First-principles data

Calculations on L12-ordered Fe3Pt (+2% uniaxial strain along [001]) with TPSS yield a density of states within about 0.2 eV of the Fermi level of 1.044 states/eV per atom, a spin polarisation near the Fermi level of -54.15 % and a largest spin moment on one atom of 2.658 μB. Experimentally, unstrained Fe3Pt (Pm-3m) has an ordered moment of 2.7 μB (for Fe).